We ran PBEsol on Sn3HfO8 in C222 and found that its effective mass of electrons is 0.32 mₑ.
We ran PET-MAD-S 1.6 (machine-learned potential) on SrMg2Au2Pb2 in R-3m and found that its single-crystal elastic constant C44 is 17.14 GPa, its Poisson's ratio (Voigt–Reuss–Hill average) is 0.308, its polycrystalline longitudinal elastic wave velocity v_l is 2.708 km s⁻¹, its isotropic aggregate V_S is 1.426 km s⁻¹ and its Θ_D (elastic) is 162.5 K.
When AlGa5N5As in P3m1 is calculated with r²SCAN (remark: doubtful: the k-mesh, or the interpolation on it, may be too coarse), the density of states within about 0.4 eV of the Fermi energy is 0.079 states/eV per atom.
When TiWCo5Pt in Pmm2 is calculated with PBEsol, the density of states within about 0.2 eV of the Fermi energy is 0.891 states/eV per atom, the Voigt–Reuss–Hill shear modulus is 157.6 GPa, the Hill Young's modulus E_H is 396.7 GPa, the Poisson's ratio (Voigt–Reuss–Hill average) is 0.259, the polycrystalline longitudinal elastic wave velocity v_l is 6.160 km s⁻¹ and the isotropic aggregate V_S is 3.515 km s⁻¹.
When LaInS3 in Cmc21 is calculated with PET-OMAD-S+D3(BJ) (machine-learned potential) (remark: without LO-TO splitting), the highest-frequency Γ mode without LO–TO splitting is 327 1/cm.
When Zr5Se8Te2 in P3m1 is calculated with rev-vdW-DF2, the density of states within about 0.4 eV of the Fermi energy is 0.241 states/eV per atom.
When Pb2SnZn2Se5 in I4mm is calculated with PET-OMat-S (machine-learned potential) (remark: without LO-TO splitting), the highest-frequency Γ mode without LO–TO splitting is 199 1/cm.
When HZn2PO5 in P-1 is calculated with PBEsol, the formation energy is -1.81 eV per atom.
When chalcopyrite cadmium silicon diarsenide is calculated with PBEsol, the effective mass of electrons is 0.05 mₑ.
We ran B3LYP on Ag5FCl4 in I4/mmm and found that its computed minimum direct band gap is 2.968 eV.
When PbCdSe2 in Pmc21 is calculated with SCAN0, the computed band gap E_g is 2.74 eV.
When Hg4SSeTe2 in I-4 (+2.4% biaxial strain in the (100) plane) is calculated with N12, the volume is 31.7 Å³ per atom.
We ran r²SCAN on WMo2Ni2 in I4mm (-2.4% strain applied along the [001] axis) and found that its length of lattice vector a is 3.149 Å, its lattice parameter c is 13.60 Å, its mass per unit volume is 12.14 g/cm3, its average distance from each atom to its closest neighbor is 2.513 Å, its shortest Ni–neighbor distance in the first coordination shell is 2.464 Å and its d_max from Ni to its first coordination shell is 3.149 Å.
When PbS (lead sulphide) in I4/mmm is calculated with r²SCAN (remark: doubtful), the absorption edge at α = 10 μm⁻¹ is 1.851 eV and the optical extinction coefficient at a wavelength of 589 nm is 0.880.
We ran MS-B86bl on Mn6FeInO2 in Fm-3m and found that its formation energy is -0.29 eV per atom.
We ran rVV10 on C10H8I2N2Pt in C2/c (at 1 gigapascals) (remark: doubtful) and found that its hole effective mass (harmonic mean over directions) is 2.327 mₑ.
When VTaS4 in P-1 is calculated with r²SCAN, the volume is 18.4 Å³ per atom.
When Mg3WN4 in C2/m is calculated with mTASK, the hole effective mass (harmonic mean over directions) is 0.828 mₑ.
We ran HSE06 on SrMg2Ta2O8 in R3m and found that its mass per unit volume is 5.722 g/cm3, its average distance from each atom to its closest neighbor is 1.905 Å, its length of lattice vector a is 5.964 Å, its lattice parameter c is 17.70 Å and its Ta-site bond length averaged over the 4 nearest neighbours is 1.855 Å.
When ZnPbSn2O6 in R3 is calculated with MACE-MPA-0 (machine-learned potential), the Voigt–Reuss–Hill shear modulus is 59.72 GPa, the Hill Young's modulus E_H is 157.0 GPa, the single-crystal elastic constant C11 is 239.9 GPa, the single-crystal elastic constant C12 is 114.1 GPa, the single-crystal elastic constant C13 is 90.45 GPa and the single-crystal elastic constant C33 is 209.7 GPa.
When MoAu3Ni in C2/c is calculated with PBEsol, the volume is 15.3 Å³ per atom.
When HgInGa4Se8 in P-42m is calculated with BLYP (remark: doubtful: it relaxed to a cell whose proportions differ from the given one's by over 8%), the computed band gap E_g is 0.00 eV.
We ran MACE-MPA-0 (machine-learned potential) on MgVBr6 in R-3 (+3% biaxial strain in the (0001) plane, other dimensions held) and found that its strain energy is 5.600 meV per atom and its ⟨σ_∥⟩ (tension positive) is 0.964 GPa.
Experimentally, SnS (Pnma) has a band gap of 1.06 eV (single crystal, XPS and inverse photoemission). When SnS (tin(II) sulfide) in Imm2 is calculated with HSE06 (remark: doubtful), the computed band gap E_g is 0.26 eV.